r2SCAN predicts that trigonal CdHg5Te6 (cadmium mercury telluride) in P31m, #157 has a density of 7.316 g/cm³, a mean NN distance of 2.846 Å, a unit-cell parameter a of 8.040 Å, a cell parameter along the c axis of 7.626 Å, a mean interatomic distance between cadmium and its 4 nearest neighbouring atoms of 2.844 Å and a mean interatomic distance between mercury and its 4 nearest neighbouring atoms of 2.849 Å.

PBEsol gives Ba(Sr) (site 3 of 3) in delta-strontium metasilicate (on 1 of 6 sublattice sites) a substitution energy of 0.01 eV.

PBEsol gives V(Ba)⁰ in tetragonal BaMnRhP2 (barium manganese rhodium phosphide) in I-4m2, #119 (25-site supercell) an average DOS within approximately ±0.4 eV of the Fermi level of 0.656 states/eV per atom.

PBEsol gives a neutral N vacancy (site 1 of 4) in Al3N2As in P3m1 (48-atom cell) an average DOS within approximately ±0.4 eV of the Fermi level of 0.183 states/eV per atom.

r2SCAN predicts that In(Zn) (next to 4 Au, 4 Ir and 6 Zn) in tetragonal Ir2AuZn3 intermetallic in P4/mmm, #123 (on 1 of 12 sublattice sites) has an average DOS within approximately ±0.4 eV of the Fermi level of 0.260 states/eV per atom.

r2SCAN predicts that a (110)-oriented film of YAuAgIn intermetallic (thickness ≈ 10 Å, Pd substituted for the outermost Ag) has a theoretical VBM–CBM gap of 0.00 eV.

SevenNet-l3i5 (machine-learned potential) gives tetragonal HfFe4Ge2 (hafnium iron germanide) in P4_2/mnm, #136 an average volume per atom of 13.2 Å^3/atom.

r2SCAN gives cubic Ti4Ir7Ge6 (titanium iridium germanide) in Im-3m, #229 (remark: doubtful: the average over energy may be far from the value at the Fermi level itself, and can even change the other way) an average DOS within approximately ±0.4 eV of the Fermi level of 0.717 states/eV per atom.

HSE06@PBE gives an orthorhombic antimony sesquioxide(001) slab in Pccn, #56 (film thickness 5.4 Å) a theoretical VBM–CBM gap of 1.35 eV. Measurements on Sb2O3 (Pccn) find an optical gap of 3.32 eV (taking the transition as direct, at an unstated temperature, by diffuse reflectance, on a powder).

PBEsol predicts that Cl(F) (site 1 of 3) in triclinic Cs3YF6 (cesium yttrium fluoride) in P-1, #2 (on 1 of 18 sublattice sites) has a substitution energy of 1.79 eV.

PBEsol gives orthorhombic In4N3As in Pmm2, #25 an average DOS within approximately ±0.4 eV of the Fermi level of 0.091 states/eV per atom.

r2SCAN predicts that the (10-11) facet of trigonal Li2ZrF6 (dilithium hexafluorozirconate) in P-31m, #162 (film thickness 6.3 Å) has an ionisation energy of 10.32 eV.

HSEsol gives Zr(Hf) in tetragonal HfIrRhSn intermetallic in I-4m2, #119 (on 1 of 8 sublattice sites) (remark: doubtful) an average DOS within approximately ±0.4 eV of the Fermi level of 0.131 states/eV per atom.

r2SCAN gives tetragonal Nb4ZnSi (niobium zinc silicide) in P4/mcc, #124 an average DOS within approximately ±0.4 eV of the Fermi level of 0.669 states/eV per atom.

BEEF-vdW gives the (100) facet of orthorhombic SrZnO2 (strontium zincate) in Pnma, #62 (film thickness 8.7 Å) an ionisation energy of 5.25 eV.

SCAN+rVV10 predicts that a tetragonal ScSbSe(110) slab in P4/nmm, #129 (film thickness 10.7 Å) has an average DOS within approximately ±0.2 eV of the Fermi level of 0.445 states/eV per atom.

LDA predicts that a (001)-oriented film of ZrTiSn intermetallic (ca. 8 Å thick, in the ordered crystal's own setting, outermost Sn sites occupied by Pb) has a workfunction of 3.83 eV.

HSE06 predicts that the (11-20) facet of rhombohedral AgAl6 intermetallic in R-3m, #166 (film thickness 4.3 Å) has a workfunction of 4.22 eV.

r2SCAN+D3(BJ) predicts that PtBr2I2 in C2/m has a theoretical maximum gap around the Fermi energy of 0.425 eV and a theoretical gap between the highest occupied and lowest unoccupied levels of 0.425 eV.

r2SCAN predicts that V(O)⁰ in orthorhombic La3ZnO (lanthanum zinc oxide) in Imma, #74 (30-atom cell, chemical potentials of the pure elements) has a formation energy E_f of 6.93 eV.

PBEsol gives orthorhombic Co5Si3 (cobalt silicide) in Cmmm, #65 a formation energy of -0.58 eV atom⁻¹.

PET-OMat-S (machine-learned potential) predicts that Sn substituting for Ta in TaP in I41md (1 in 18) has a substitution energy of 4.31 eV.

r2SCAN predicts that the (010) surface of InBiS2 in C2/m (9.3 Å film) has a mean NN distance of 2.583 Å, a height difference between the highest and lowest nuclei in the film of 7.975 Å and a smallest interatomic separation of 2.454 Å.

r2SCAN predicts that monoclinic Cs2Na2Tl2BiSb in Pm, #6 has an average volume per atom of 40.6 Å^3/atom.

HSE06 gives Ag substituting for Sn in L12 Pt3Sn in Pm-3m (1 in 8) an average DOS within approximately ±0.4 eV of the Fermi level of 0.379 states/eV per atom.

HSE06 predicts that the (110) surface of Ga2GeBi in I-42d (8.5 Å film) (remark: doubtful: it includes the strain energy of another functional's geometry) has a surface energy per unit area of 0.39 J m⁻².

HSE06 gives triclinic MgHg2STeSe in P1, #1 an average volume per atom of 29.0 Å^3/atom.

r2SCAN predicts that tetragonal Fe8Si (iron silicide) in I4/mmm, #139 has a net magnetization of 2.10 μ_B/atom.

PET-OMat-S (machine-learned potential) gives Cd substituting for Ta (6-fold site) in Ta3B2 in P4/mbm (1 in 24) a substitution energy of 4.40 eV.

r2SCAN+D3(BJ) predicts that Br(i)⁰ in orthorhombic WCl3Br in Immm, #71 (30-site supercell) has a total magnetic moment per cell of 1.001 μB and a largest local magnetic moment (spin contribution) of 0.359 μB.

r2SCAN predicts that the (110) facet of cubic MoMnIrSi (molybdenum manganese iridium silicide) in F-43m, #216 (film thickness 6.3 Å) (remark: doubtful) has a surface energy per unit area of 2.29 J m⁻².

HISS+SOC gives a (100)-oriented film of Pd2ZnIn2 intermetallic (ca. 10 Å thick, in the ordered crystal's own setting, outermost In sites occupied by Tl) an average DOS within approximately ±0.2 eV of the Fermi level of 0.360 states/eV per atom.